Computed values

crystal & space group & case & lab value & theory & result \\
\hline
BiSnSbTe4 & - & two-dimensional structure, 2L, parallel, top-layer Te over bottom-layer Sb & - & rev-vdW-DF2 & lattice parameter a 4.377 angstrom; mean nearest-neighbour distance 3.095 angstrom; thickness excluding van der Waals radii 25.56 angstrom; interlayer separation d (center to center) 14.32 angstrom \\
InTe (indium(II) telluride) & - & two-dimensional structure, parallel-stacked bilayer, Te on top of Te & - & PBE+D3(BJ) & lattice parameter a 4.291 angstrom; mean nearest-neighbour distance 2.815 angstrom; thickness excluding van der Waals radii 15.23 angstrom; interlayer separation d (center to center) 9.631 angstrom \\
rhombohedral Mo3Nb & #166 & - & - & r2SCAN & lattice parameter a 9.006 angstrom; cell parameter along the c axis 2.762 angstrom; D_calc 9.779 g cm⁻³; mean nearest-neighbour distance 2.758 angstrom; Mo–neighbour distance averaged over the 8 closest atoms 2.759 angstrom \\
TiSSe & - & two-dimensional structure, two monolayers stacked with a 180° twist, selenium above selenium & - & PBE+D3(BJ) & lattice parameter a 3.420 angstrom; mean nearest-neighbour distance 2.453 angstrom; thickness excluding van der Waals radii 8.893 angstrom; interlayer separation d (center to center) 5.893 angstrom \\
MoSe2 (molybdenum(IV) selenide) & - & two-dimensional structure, two monolayers stacked with a 180° twist, selenium above selenium & - & PBE+D3(BJ) & lattice parameter a 3.277 angstrom; mean nearest-neighbour distance 2.528 angstrom; thickness excluding van der Waals radii 10.32 angstrom; interlayer separation d (center to center) 6.973 angstrom \\
SnSiCS & - & sheet, two layers, turned 180°, Sn over Sn & - & PBE+D3(BJ) & lattice parameter a 3.487 angstrom; mean nearest-neighbour distance 2.011 angstrom; thickness excluding van der Waals radii 10.97 angstrom; interlayer separation d (center to center) 7.076 angstrom \\
orthorhombic Al3InAs4 & #38 & - & - & r2SCAN & lattice parameter a 4.088 angstrom; lattice parameter b 8.179 angstrom; cell parameter along the c axis 11.56 angstrom; D_calc 4.258 g cm⁻³; mean nearest-neighbour distance 2.475 angstrom; As–neighbour distance averaged over the 4 closest atoms 2.505 angstrom \\
rhombohedral Pb2Pt3TeS & #160 & - & - & PBE & lattice parameter a 6.310 angstrom; cell parameter along the c axis 14.51 angstrom; D_calc 11.54 g cm⁻³; mean nearest-neighbour distance 2.563 angstrom; Pb–neighbour distance averaged over the 6 closest atoms 3.090 angstrom \\
rhombohedral ZnCdTeSe & #160 & - & - & PBEsol & lattice parameter a 4.300 angstrom; cell parameter along the c axis 21.02 angstrom; D_calc 5.688 g cm⁻³; mean nearest-neighbour distance 2.537 angstrom; Te–neighbour distance averaged over the 4 closest atoms 2.673 angstrom \\
NbNBr & - & two-dimensional structure, 180°-twisted bilayer, Br-on-N stacking & - & PBE+D3(BJ) & lattice parameter a 3.294 angstrom; mean nearest-neighbour distance 2.279 angstrom; thickness excluding van der Waals radii 8.627 angstrom; interlayer separation d (center to center) 5.890 angstrom \\
hexagonal EuGe2 (europium digermanide) & #191 & - & EuGe2 (hexagonal, EuGe2 type, P-3m1): density 6.67 g/cm³ (pycnometry) & LDA & lattice parameter a 4.281 angstrom; cell parameter along the c axis 4.024 angstrom; D_calc 7.728 g cm⁻³; mean nearest-neighbour distance 2.710 angstrom; Eu–neighbour distance averaged over the 12 closest atoms 3.187 angstrom \\
NbS2 (niobium(IV) sulfide) & - & two-dimensional structure, 180°-twisted bilayer, S-on-Nb stacking & - & PBE+D3(BJ) & lattice parameter a 3.306 angstrom; mean nearest-neighbour distance 2.468 angstrom; thickness excluding van der Waals radii 9.127 angstrom; interlayer separation d (center to center) 5.990 angstrom \\
TiNiSi & F-43m & - & - & PBEsol & lattice parameter a 5.517 angstrom; D_calc 5.327 g cm⁻³; mean nearest-neighbour distance 2.389 angstrom; Si–neighbour distance averaged over the 4 closest atoms 2.389 angstrom \\
rhombohedral In2SbBi & #160 & - & - & PBEsol & lattice parameter a 4.679 angstrom; cell parameter along the c axis 22.94 angstrom; D_calc 6.419 g cm⁻³; mean nearest-neighbour distance 2.847 angstrom; In–neighbour distance averaged over the 4 closest atoms 2.866 angstrom \\
CuAu-type GaInP2 & - & - & - & PBEsol & lattice parameter a 3.988 angstrom; cell parameter along the c axis 5.682 angstrom; D_calc 4.530 g cm⁻³; mean nearest-neighbour distance 2.415 angstrom; Ga–neighbour distance averaged over the 4 closest atoms 2.381 angstrom \\
GeBrI & - & two-dimensional structure & - & rev-vdW-DF2 & lattice parameter a 4.128 angstrom; mean nearest-neighbour distance 2.899 angstrom; thickness excluding van der Waals radii 3.385 angstrom \\
6R-tantalum disulphide & - & - & a = 3.335, c = 35.85 Å (hR6, hexagonal cell); TaS2 (trigonal): density 7.1 g/cm³ (powder, pyknometric) & PBE+D3(BJ) & lattice parameter a 3.315 angstrom; cell parameter along the c axis 34.84 angstrom; D_calc 7.364 g cm⁻³; mean nearest-neighbour distance 2.464 angstrom; S–neighbour distance averaged over the 3 closest atoms 2.465 angstrom \\
InSe (indium(II) selenide) & - & two-dimensional structure & - & PBE+D3(BJ) & lattice parameter a 4.013 angstrom; mean nearest-neighbour distance 2.656 angstrom; thickness excluding van der Waals radii 5.384 angstrom \\
trigonal Bi2Mg2Ba & #164 & - & a = 4.86, c = 8.22 Å (diffraction), density 5.95 g/cm³ (Al2CaSi2 type, X-ray density) & PBE & lattice parameter a 4.922 angstrom; cell parameter along the c axis 8.340 angstrom; D_calc 5.732 g cm⁻³; mean nearest-neighbour distance 3.105 angstrom; Ba–neighbour distance averaged over the 6 closest atoms 3.598 angstrom \\
Bi2MnTe4 & - & two-dimensional structure, 2L, parallel, top-layer Te over bottom-layer Bi & - & PBE+D3(BJ) & lattice parameter a 4.252 angstrom; mean nearest-neighbour distance 2.962 angstrom; thickness excluding van der Waals radii 24.64 angstrom; interlayer separation d (center to center) 13.81 angstrom \\
tetragonal Al2CuCo & #123 & - & - & PBE & lattice parameter a 2.884 angstrom; cell parameter along the c axis 6.008 angstrom; D_calc 5.861 g cm⁻³; mean nearest-neighbour distance 2.505 angstrom; Co–neighbour distance averaged over the 8 closest atoms 2.475 angstrom \\
CdI2 (cadmium diiodide) & - & two-dimensional structure & - & PBE+D3(BJ) & lattice parameter a 4.241 angstrom; mean nearest-neighbour distance 3.002 angstrom; thickness excluding van der Waals radii 3.475 angstrom \\
orthorhombic CoMnY & #74 & - & - & PBEsol & lattice parameter a 5.066 angstrom; lattice parameter b 5.198 angstrom; cell parameter along the c axis 6.920 angstrom; D_calc 7.391 g cm⁻³; mean nearest-neighbour distance 2.633 angstrom; Mn–neighbour distance averaged over the 6 closest atoms 2.516 angstrom \\
rhombohedral Nb2LiNaO6 & #146 & - & - & LDA & lattice parameter a 5.268 angstrom; cell parameter along the c axis 13.67 angstrom; D_calc 4.725 g cm⁻³; mean nearest-neighbour distance 1.949 angstrom; Nb–neighbour distance averaged over the 6 closest atoms 1.981 angstrom \\
MoTe2 (molybdenum(IV) telluride) & - & two-dimensional structure & - & r2SCAN+rVV10 & lattice parameter a 3.543 angstrom; mean nearest-neighbour distance 2.723 angstrom; thickness excluding van der Waals radii 3.594 angstrom \\
Ga2SeS & - & two-dimensional structure, 180°-twisted bilayer, S-on-Ga stacking & - & PBE+D3(BJ) & lattice parameter a 3.679 angstrom; mean nearest-neighbour distance 2.409 angstrom; thickness excluding van der Waals radii 12.60 angstrom; interlayer separation d (center to center) 7.879 angstrom \\
chalcopyrite cadmium germanium diarsenide & - & - & a = 5.942 Å (chalcopyrite, X-ray diffraction), density 5.6 g/cm³ (crystalline state) & r2SCAN & lattice parameter a 5.984 angstrom; cell parameter along the c axis 11.31 angstrom; D_calc 5.494 g cm⁻³; mean nearest-neighbour distance 2.498 angstrom; Cd–neighbour distance averaged over the 4 closest atoms 2.649 angstrom \\
GeC & - & sheet, two layers, parallel, C over a hollow & - & rev-vdW-DF2 & lattice parameter a 3.232 angstrom; mean nearest-neighbour distance 1.866 angstrom; thickness excluding van der Waals radii 3.545 angstrom; interlayer separation d (center to center) 3.539 angstrom \\
tetragonal Ti4CN & #119 & - & - & PBEsol & lattice parameter a 4.163 angstrom; cell parameter along the c axis 8.810 angstrom; D_calc 4.731 g cm⁻³; mean nearest-neighbour distance 2.059 angstrom; Ti–neighbour distance averaged over the 3 closest atoms 2.077 angstrom \\
LuLaGeI2 & - & two-dimensional structure, 2L, parallel, top-layer I over bottom-layer Lu & - & PBE+D3(BJ) & lattice parameter a 4.274 angstrom; mean nearest-neighbour distance 3.025 angstrom; thickness excluding van der Waals radii 17.81 angstrom; interlayer separation d (center to center) 10.59 angstrom \\
SnSi2 & Imma & - & - & PBE & lattice parameter a 4.075 angstrom; lattice parameter b 12.44 angstrom; cell parameter along the c axis 5.871 angstrom; D_calc 3.903 g cm⁻³; mean nearest-neighbour distance 2.453 angstrom; Si–neighbour distance averaged over the 4 closest atoms 2.456 angstrom \\
InGaTe2 & - & sheet, two layers, turned 180°, Te over Te & - & PBE+D3(BJ) & lattice parameter a 4.184 angstrom; mean nearest-neighbour distance 2.696 angstrom; thickness excluding van der Waals radii 14.73 angstrom; interlayer separation d (center to center) 9.392 angstrom \\